When BaSrSi2O6 [P21, no. 4] is calculated with DFT-r2SCAN, the volume per atom is 15.1 Å³ per atom.

When ThCoSn [Pnma, no. 62] is calculated with DFT-r2SCAN, the mass density is 10.21 g cm⁻³, the decomposition energy ΔE_d (compound minus competing phases) is 36 meV atom⁻¹, the cohesion energy is 5.04 eV atom⁻¹ and the total DOS at the Fermi energy is 0.17 per eV per atom.

When TiO2-B is calculated with G₀W₀@r²SCAN, the computed G₀W₀ quasiparticle band gap is 4.57 eV. Experimentally, it has a band gap of 3.0 eV (TiO2 (B), n-type).

When CeRu3C [Pm-3m, no. 221] is calculated with DFT-r2SCAN, the volume per atom is 14.4 Å³ per atom.

We ran r²SCAN+rVV10 with independent particles and HSE06's gap, where absorption reaches 1 per μm on ScInF6 [R-3] (gap: HSE06, wavelength: 589, thickness: 500) (remark: by direct transitions alone, 0.18 eV above the indirect gap) and found that its photon energy at which the absorption coefficient reaches 1 μm⁻¹ is 8.53 eV.

We ran DFT-r2SCAN on AuGa [Pnma, no. 62] and found that its volume per atom is 17.7 Å³ per atom. When it is measured, the volume is 17.14 Å³/atom (diffraction).

When P in AlN is calculated with HSE06 level and multiphonon plus radiative capture, with detailed balance, the DLTS signal peak temperature T_p is 489 K.

When the (01-12) facet of KZrTe2 [R-3m, no. 166] is calculated with r²SCAN+rVV10, the workfunction is 3.66 eV.